{"formula": "NbWMoSi6", "sg": "I4mm, tetragonal", "xc": "DFT-PBE", "lattice parameter along the a axis [Å]": 3.239, "length of lattice vector c [Å]": 24.02, "ρ_calc [g/cc]": 7.133, "average nearest-neighbor distance [Å]": 2.634}
{"formula": "GaS", "sg": "R3m, rhombohedral", "case": "uniaxial strain ε = +1.2% along [0001]", "xc": "PBE+D3(BJ)", "lattice parameter along the a axis [Å]": 3.585, "length of lattice vector c [Å]": 23.30, "ρ_calc [g/cc]": 3.910, "average nearest-neighbor distance [Å]": 2.341, "min. S–1NN distance [Å]": 2.341, "maximum distance from S to its first-shell neighbors [Å]": 2.341, "observed": "unstrained GaS (3-layer polytype, R3m): a = 3.601, c = 23.38 Å (powder, X-ray diffraction); unstrained GaS (hexagonal, P63/mmc): density = 3.75 g/cm³"}
{"formula": "Ba3ZrTi2O9", "sg": "P4mm", "case": "-1.2% biaxial strain in the (001) plane", "xc": "DFT-PBEsol", "lattice parameter along the a axis [Å]": 4.016, "length of lattice vector c [Å]": 12.37, "ρ_calc [g/cc]": 6.184, "average nearest-neighbor distance [Å]": 2.128, "min. Ba–1NN distance [Å]": 2.763, "maximum distance from Ba to its first-shell neighbors [Å]": 3.109}
{"formula": "ordered Cd0.125Zn0.875S0.75Te0.25", "sg": "P3m1, trigonal", "xc": "DFT-PBEsol", "lattice parameter along the a axis [Å]": 3.954, "length of lattice vector c [Å]": 25.97, "ρ_calc [g/cc]": 4.805, "average nearest-neighbor distance [Å]": 2.367, "min. Zn–1NN distance [Å]": 2.300, "maximum distance from Zn to its first-shell neighbors [Å]": 2.618}
{"formula": "Hf2VN3", "sg": "P2/m", "case": "-2.4% biaxial strain in the (001) plane", "xc": "DFT-PBEsol", "lattice parameter along the a axis [Å]": 5.272, "lattice parameter b [Å]": 3.033, "length of lattice vector c [Å]": 7.728, "ρ_calc [g/cc]": 12.09, "average nearest-neighbor distance [Å]": 2.128, "min. Hf–1NN distance [Å]": 2.108}
{"formula": "TiBiSc2O6", "sg": "R32, rhombohedral", "xc": "DFT-PBE", "lattice parameter along the a axis [Å]": 5.618, "length of lattice vector c [Å]": 14.15, "ρ_calc [g/cc]": 5.702, "average nearest-neighbor distance [Å]": 2.011}
{"formula": "ScBAs2", "sg": "Cm, monoclinic", "case": "under biaxial strain of +1.5% in the (001) plane", "xc": "DFT-PBE", "lattice parameter along the a axis [Å]": 15.64, "lattice parameter b [Å]": 3.498, "length of lattice vector c [Å]": 8.192, "ρ_calc [g/cc]": 4.774, "average nearest-neighbor distance [Å]": 2.249, "min. Sc–1NN distance [Å]": 2.548}
{"formula": "AgZnF3", "sg": "Cmcm", "case": "at 16 GPa", "xc": "DFT-PBE", "lattice parameter along the a axis [Å]": 2.972, "lattice parameter b [Å]": 9.838, "length of lattice vector c [Å]": 7.660, "ρ_calc [g/cc]": 6.827, "average nearest-neighbor distance [Å]": 2.092, "average Ag-site bond length (6 nearest neighbors) [Å]": 2.470}
{"formula": "TiMoS4", "sg": "P-6m2", "case": "-1.5% biaxial strain in the (0001) plane", "xc": "PBE+D3(BJ)", "lattice parameter along the a axis [Å]": 3.170, "length of lattice vector c [Å]": 11.92, "ρ_calc [g/cc]": 4.355, "average nearest-neighbor distance [Å]": 2.398, "min. Mo–1NN distance [Å]": 2.402, "maximum distance from Mo to its first-shell neighbors [Å]": 2.402}
{"formula": "ordered Hf0.5Ti0.5O2", "sg": "P21/m, monoclinic", "xc": "DFT-PBE", "lattice parameter along the a axis [Å]": 5.330, "lattice parameter b [Å]": 3.415, "length of lattice vector c [Å]": 7.443, "ρ_calc [g/cc]": 7.327, "average nearest-neighbor distance [Å]": 1.985, "lattice angle β of the conventional cell [degrees]": 103.7, "observed": "Hf0.5Ti0.5O2 (Pbcn): density = 7.21 g/cm³"}
{"formula": "HgZn5S4Se2", "sg": "Cm, monoclinic", "case": "under biaxial strain of +1.5% in the (001) plane", "xc": "DFT-r2SCAN", "lattice parameter along the a axis [Å]": 20.82, "lattice parameter b [Å]": 3.963, "length of lattice vector c [Å]": 6.395, "ρ_calc [g/cc]": 5.121, "average nearest-neighbor distance [Å]": 2.387, "min. Hg–1NN distance [Å]": 2.533}
{"formula": "beta-NaS", "sg": "P63/mmc, hexagonal", "case": "under biaxial strain of +1% in the (0001) plane", "xc": "DFT-PBEsol", "lattice parameter along the a axis [Å]": 4.500, "length of lattice vector c [Å]": 9.995, "ρ_calc [g/cc]": 2.086, "average nearest-neighbor distance [Å]": 2.522, "min. Na–1NN distance [Å]": 2.813, "maximum distance from Na to its first-shell neighbors [Å]": 2.961, "observed": "unstrained NaS (β, Li2O2 type, P63/mmc): density = 2.05 g/cm³; unstrained NaS (P63/mmc): a = 4.494, c = 10.228 Å (X-ray rotation and powder photographs)"}